Computed values

compound, symmetry, case, method, remark, result, lab value
WTiMo2Te8, Cm, "neutral Te vacancy (site 3 of 4), 24-atom cell", rVV10, -, D(E) averaged from about 0.4 eV below to about 0.4 eV above E_F 0.580 states/eV per atom, -
SrSnP, P4/nmm, "(100) surface, 10.8 Å film", RPBE+D3, -, E_vac − E_F 3.39 eV, -
GaLaMg, #157, "neutral La-site vacancy, 27-atom host supercell, chemical potentials taken from the elemental phases", PET-OMat-S (machine-learned potential), -, formation energy 2.70 eV, -
ordered Mg0.5Cd0.5S0.25Se0.25Te0.5, #25, -, DFT (LDA), -, m_h* (harmonic average over directions) 0.269 m0; Voigt–Reuss–Hill shear modulus 15.24 GPa; Young's modulus (Voigt–Reuss–Hill average) 41.28 GPa, -
ordered Ga0.5Al0.5N(100) surface, #31, t_film = 9.5 Å, DFT (PBE), -, ionization potential 5.85 eV, -
Co4Cu(001) surface, #71, t_film = 6.1 Å, PET-OMat-S (machine-learned potential), -, specific surface energy 2.50 J m⁻², -
CTa, #156, "neutral C-site vacancy (site 1 of 5), 30-atom supercell, C-rich conditions", LAK, doubtful: it includes the strain energy of another functional's geometry, formation energy 1.65 eV, -
GeSi2, #156, "neutral Ge-site vacancy (site 3 of 4), 48-atom supercell, Ge-rich conditions", DFT (PBEsol), doubtful: it includes the strain energy of another functional's geometry, formation energy 2.93 eV, -
MnSb2Si, #156, -, MACE-MPA-0 (machine-learned potential), doubtful: it relaxed to a cell whose proportions differ from the given one's by over 8%, ΔH_f 0.32 eV/atom, -
GaAl3O6, R3, "N substituting for O (site 1 of 2), 1 in 24", DFT (PBEsol), -, "lattice constant a 4.847 Å; c-axis length 13.14 Å; ⟨d_NN⟩ (dopant site, 4-fold coordination) 1.979 Å; ΔV_atom/V_atom 0.626 %", -
CoPd(110) surface, #47, t_film = 4.2 Å, optB88-vdW, -, E_vac − E_F 5.18 eV, -
HfTa2W3C6, Pm, -, DFT (PBEsol), -, density 14.94 g/cc; mean nearest-neighbour distance 2.172 Å; lattice constant a 5.400 Å; b-axis lattice constant 3.122 Å; c-axis length 7.672 Å; conventional unit cell angle β 90.39 °, -
alpha-PbO2, Pbcn, "(100) surface, 10.1 Å film", hybrid DFT (HSE06), -, CBM depth below vacuum 7.69 eV, -
rock salt NZr, #225, "substitutional O on the N site, 1 out of 27", DFT (PBE), -, D(E) averaged from about 0.4 eV below to about 0.4 eV above E_F 0.309 states/eV per atom, -
Hf3TaSSe7, Cm, "sheet, 1 layer", PBE+D3(BJ), -, mean nearest-neighbour distance 2.587 Å; geometric thickness (center to center of the outermost atoms) 3.254 Å; lattice constant a 6.303 Å; b-axis lattice constant 7.261 Å, -
marcasite-type RuP2, Pnnm, -, DFT (PBEsol), -, average volume per atom 14.3 Å3/atom, volume = 14.42 Å³/atom (diffraction)
B31 NiSi(001) surface, -, t_film = 5.6 Å, DFT (PBE), -, mean nearest-neighbour distance 2.255 Å; height difference between the highest and lowest nuclei in the film 4.170 Å; minimum nearest-neighbour distance 2.239 Å, -
Ge5SnN8, Pm, "neutral N vacancy (site 4 of 8), 28-atom cell", DFT (PBE), -, average outward relaxation of the first-neighbor shell around the defect -0.066 Å; max. displacement of host atoms 0.084 Å, -
Pt2Mo-type MoNi2, #71, -, SevenNet-l3i5 (machine-learned potential), -, average volume per atom 12.4 Å3/atom, -
SnSiO4, Pmn21, "(100) surface, 8.9 Å film", HSE06@PBE, -, CBM depth below vacuum 5.54 eV, -
O2Si(100) surface, #4, t_film = 4.3 Å, PBE0@PBE, -, computed VBM–CBM gap 8.23 eV, "bulk O2Si (amorphous, fused silica): band gap = 8.9 eV"
ordered In0.5Al0.5N, #156, -, DFT (r2SCAN), -, computed largest E_g near the Fermi energy 1.382 eV; computed HOMO-LUMO gap 1.382 eV, "In0.5Al0.5N (alloy, wurtzite, P63mc): optical gap = 2.56 eV (film, sputtered on sapphire, degenerate n-type 10^20-10^21 cm-3, Burstein-Moss shifted)"
MnP-type GeNi(001) surface, -, t_film = 8.6 Å, DFT (PBEsol), -, mean nearest-neighbour distance 2.334 Å; height difference between the highest and lowest nuclei in the film 7.495 Å; minimum nearest-neighbour distance 2.323 Å, -
AgInSe2, P4/nmm, -, WC, -, D(E) averaged from about 0.4 eV below to about 0.4 eV above E_F 0.304 states/eV per atom, -
ordered W0.5Mo0.5GeSi(010) surface, #8, t_film = 4.9 Å, DFT (PBE), -, specific surface energy 2.10 J m⁻², -
Bi2Ni, #12, -, DFT (PBE), without LO-TO splitting, highest optical phonon frequency at Γ 203 cm^-1, -
Ca2N2W, #12, -, PET-MAD-S 1.6 (machine-learned potential), -, average volume per atom 16.3 Å3/atom, -
Cs2F6Zr, #164, -, PW91, -, average volume per atom 19.6 Å3/atom, volume = 19.81 Å³/atom (diffraction)
HfIrSi2(100) surface, #31, t_film = 6.1 Å, revPBE, -, E_vac − E_F 4.32 eV, -
AgTeTl(010) surface, #62, t_film = 9.7 Å, HSE06@PBE, -, ionization potential 4.94 eV, -
InGaP2, P3m1, "(11-20) surface, 10.0 Å film", DFT (r2SCAN), -, ionization potential 5.51 eV, -
B1 BaSe(001) surface, -, t_film = 13.3 Å, r2SCAN+D3(BJ), -, computed VBM–CBM gap 2.28 eV, bulk BaSe (Fm-3m): band gap = 3.7 eV